DFT results

Crystal & Symmetry & Case & expt. & Theory & Remark & Mean atomic volume [Å³ per atom] \\
\hline
YSeO$_3$F & No. 11 & - & - & PBEsol & - & 16 \\
In2Al2P3As & P-4m2 & +3% uniaxial strain along [110] & - & GFN1-xTB (tight binding) & - & 24 \\
Ga$_2$AlAs$_3$ & No. 25 & - & - & PBEsol & - & 23 \\
Nb$_4$CuSn & No. 97 & - & - & SCAN+rVV10 & - & 18 \\
Zr2TiC3 & I4/mmm & - & - & r2SCAN & - & 12 \\
Pt2Si & I4/mmm & - & volume 15.49 Å³/atom (diffraction) & PET-OMAD-S (machine-learned potential) & doubtful & 15 \\
Cu3Au-type Pd$_3$Sn & - & +2% biaxial strain in the (110) plane & unstrained Pd3Sn (Pm-3m): volume 15.71 Å³/atom (diffraction) & HISS & - & 16 \\
Ti$_2$AuC & No. 160 & - & - & r2SCAN & - & 14 \\
Ba$_2$Sr$_2$P$_2$O & No. 139 & - & - & HSE06 & - & 28 \\
Heusler ZrNi2In & Fm-3m & - & - & AM05 & - & 15 \\
RhAl$_3$ & No. 223 & - & - & LDA & - & 14 \\
NaK$_4$NBr$_2$ & No. 166 & - & - & PBEsol & - & 30 \\
SrGaN & P4/nmm & - & - & PBEsol & - & 18 \\
LaHgAsO & No. 129 & - & - & PBEsol & - & 20 \\
RhNiCuSi & F-43m & - & - & HSE06 & - & 12 \\
MgCuF4 & P21/c & - & - & PBE0 & - & 11 \\
Hg$_2$ZnSSe$_2$ & No. 156 & - & - & HISS & - & 26 \\
Fr$_2$Cd$_2$BrCl$_5$ & No. 38 & - & - & PBEsol & - & 31 \\
NbAl$_5$ & No. 167 & - & - & LDA & - & 16 \\
MgHgS$_2$ & No. 115 & - & - & PET-OMAD-S (machine-learned potential) & - & 24 \\
ZnCu$_7$ & No. 225 & - & - & PBEsol & - & 12 \\
WMoIrCo & Pmmm & - & - & LDA & - & 13 \\
CaS$_2$ & No. 140 & - & - & LDA & - & 19 \\
CoSb$_2$ & No. 140 & - & - & BLYP & - & 21 \\